Computed values

Crystal  Space group  System  Theory  Remark  Result  measured
H5As3O10  P-1  sheet, 1 layer  rev-vdW-DF2  -  electron effective mass m* 0.71 m_e  -
Na6AuCuO4 (sodium gold copper oxide)  Cmmm  neutral Na-site vacancy (site 2 of 4), 48-atom supercell  r2SCAN  -  total spin magnetic moment of the cell 1 μ_B; maximum site-projected spin moment 0.153 μ_B  -
TiIrO4  Cmmm  neutral O vacancy (next to 1 Ir and 2 Ti), 24-atom cell  r2SCAN  -  near-Fermi-level density of states (DOS, window half-width ≈ 0.4 eV) 0.398 states/eV per atom  -
Si4C3Ge  P-43m  P substituting for Si, 1 in 32  r²SCAN+D3(BJ)  doubtful  substitution energy 0.39 eV  -
InS (indium(II) sulfide)  -  neutral In-site vacancy in a sheet, 36-atom supercell  PBEsol  doubtful: the moment doesn't fit the electron count, so bands are partly filled on this k-mesh  total spin magnetic moment of the cell 0.535 μ_B; maximum site-projected spin moment 0.024 μ_B  -
(001) fcc titanium surface  -  film 18.3 angstroms in thickness  r2SCAN  -  surface energy γ 1.78 J/m^2  Ti (phase not stated): mean surface energy 1.7 J/m² (high temperature, printed temperature unit doubtful)
BeZn4Se5 (beryllium zinc selenide)  I-4m2  (100) surface plane, film 4.0 angstroms in thickness  PBE  -  surface energy γ 0.25 J/m^2  -
ordered Ge1.5Sn1.5N4  R-3m  -  PBE+D3(BJ)  doubtful  hole effective mass (harmonic mean over directions) 1.134 m_e  -
(010) intermetallic Co4Pd surface  Immm  film 5.3 angstroms in thickness  EAM (force field)  -  surface energy γ 1.97 J/m^2  -
SnSi3Ge4  P-43m  Sb substituting for Sn, 1 in 4  vdW-DF-cx  -  calculated largest gap near EF 0.232 eV; calculated energy separation between the highest filled and lowest empty states 0.000 eV  -
(100) intermetallic AgCuAu2Sn2 surface  Immm  film 6.0 angstroms in thickness  PET-OMat-S (machine-learned potential)  -  surface energy γ 0.65 J/m^2  -
Ge4Te3Se  -  sheet  PBE0@PBE  -  electron affinity (EA) 2.85 eV  -
AlInGa2S6 (aluminum indium gallium sulfide)  R3  -  PET-OMat-S (machine-learned potential)  -  V/N 19.5 Å3/atom  -
LaCuOSe (lanthanum copper oxyselenide)  P4/nmm  (100) surface plane, film 8.0 angstroms in thickness  HSE03  -  calculated Eg (direct) 2.273 eV  bulk LaCuOSe (P4/nmm): band gap 2.8 eV (powder, diffuse reflectance absorption edge)
TaMoS4 (tantalum molybdenum sulfide)  -  two-dimensional structure  PBEsol  -  unit-cell parameter a 3.234 Å; mean NN distance 2.414 Å; z_max − z_min of the atomic positions 3.110 Å; mean separation ⟨d⟩ between molybdenum and its 6 closest neighbors 2.410 Å; mean separation ⟨d⟩ between tantalum and its 6 closest neighbors 2.439 Å  -
cubic SrNbO3  -  -  PBE  -  unit-cell parameter a 4.061 Å; density ρ 5.665 g cm⁻³; mean NN distance 2.199 Å; mean separation ⟨d⟩ between niobium and its 6 closest neighbors 2.031 Å  a = 4.02 Å (cubic perovskite)
TiNbO4  P-421m  (100) surface, 9.4 Å film  PBE  -  E_vac − E_VBM 4.51 eV  -
NaMo3Se3  P63/m  (0001) surface, 6.7 Å film  PBE  doubtful: it includes the strain energy of another functional's geometry  surface energy γ 0.92 J/m^2  -
Ir3Te5Se  Cm  -  PET-OMat-S (machine-learned potential)  -  Hill-averaged shear modulus GH 41.89 GPa; Young's modulus (Voigt–Reuss–Hill average) 108.0 GPa; highest phonon frequency at q = 0 for the cell used in the calculation 214.0 1/cm; E_mix (ref. IrTe2 and IrSe2, both C2/m) -2.695 meV/atom; νH 0.288; longitudinal sound velocity vl (polycrystalline) 3.755 km/s  -
orthorhombic TlF  Pbcm  sheet, 1 layer  LDA  -  E_vac − E_VBM 6.05 eV  -
(101) ordered Sr0.5Ca0.5F2 surface  P4/mmm  film 9.7 angstroms in thickness  PBEsol  -  calculated Eg 6.48 eV  -
2H-SnS2  P-3m1  sheet, 5 layers  HSE06@PBE  -  electron affinity (EA) 4.99 eV  SnS2 (P-3m1): electron affinity 4.24 eV
BiSbSe3  -  two-dimensional structure  PBEsol  doubtful  electron affinity (EA) 5.07 eV  -
H4MnO2Cl2  C2/m  -  PBEsol  not the ground state  calculated largest gap near EF 1.498 eV; calculated energy separation between the highest filled and lowest empty states 1.498 eV  -